DFT results

AM05 run on ZnIr2Ga [Fm-3m], on the lattice of ZnCo2Ga finished: density of states within about 0.2 eV of the Fermi level = 0.186 states/eV per atom, mean Fermi velocity = 11.70 10⁵ m/s
DFT (PBEsol) run on orthorhombic Fr2Li2ZnCuPo4 [C222, #21] finished: density of states within about 0.4 eV of the Fermi level = 0.410 states/eV per atom, highest zone-centre vibration of the computed cell = 322.9 cm⁻¹, energy of mixing from FrLiZnPo2 and FrLiCuPo2 in the I-4m2 structure = 9.913 meV/atom
DFT (PBEsol) run on cubic CdAuSn [F-43m, #216], using the AgAuSn cell parameters finished: density of states within about 0.2 eV of the Fermi level = 0.293 states/eV per atom, mean Fermi velocity = 11.46 10⁵ m/s, Drude plasma energy (mean over directions) = 6.998 eV, resistivity times mean free path, ρλ (mean over directions) = 12.39 10⁻¹⁶ Ω m²
vdW-DF-cx run on tetragonal Ag2CdI4 [I-42m, #121], (100)-plane biaxial strain: -2.4% finished: energy relative to the unstrained cell = 2.412 meV/atom, mean in-plane stress, positive in tension = -0.487 GPa
HSE06 hybrid DFT run on SrInO6I [P312], on the lattice of RaInO6I finished: calculated smallest direct gap = 3.878 eV
DFT (PBEsol) run on rhombohedral RbLi2Sb [R-3m, #166] finished: hole mass (harmonic mean over directions) = 0.286 m_e, shear modulus (Hill average) = 13.05 GPa, Young's modulus (Hill average) = 31.37 GPa, elastic constant C11 = 61.63 GPa, elastic constant C12 = 9.31 GPa
r2SCAN meta-GGA run on tetragonal HfMoGa [I4mm, #107] finished: density of states within about 0.2 eV of the Fermi level = 0.923 states/eV per atom, mean Fermi velocity = 2.391 10⁵ m/s, Drude plasma energy (mean over directions) = 3.055 eV, Drude plasma energy (in the basal plane) = 2.663 eV, Drude plasma energy (along c) = 3.717 eV, resistivity times mean free path, ρλ (mean over directions) = 13.72 10⁻¹⁶ Ω m²
DFT (PBEsol) run on orthorhombic CaMgSi [Pnma, #62] finished: volume = 22.3 Å³/atom; vs expt.: volume = 22.68 Å³/atom (100 K, diffraction)
HISS run on monoclinic NaLiCoSnO4 [P2/m, #10] finished: highest zone-centre vibration of the computed cell = 609.2 cm⁻¹, largest spin moment on one atom = 2.701 μB
MGGAC run on TiPtNiZn [I-4m2], -2.25% uniaxial strain along [100] finished: mean Fermi velocity = 1.694 10⁵ m/s
r2SCAN meta-GGA run on orthorhombic ordered InAs0.25Sb0.75 [Amm2, #38] (remark: without LO-TO splitting) finished: highest zone-center phonon frequency = 194 cm-1
HSE12s+SOC run on monoclinic Au2ZnIn2Se4S [Cm, #8] finished: calculated smallest direct gap = 0.372 eV, hole mass (harmonic mean over directions) = 0.188 m_e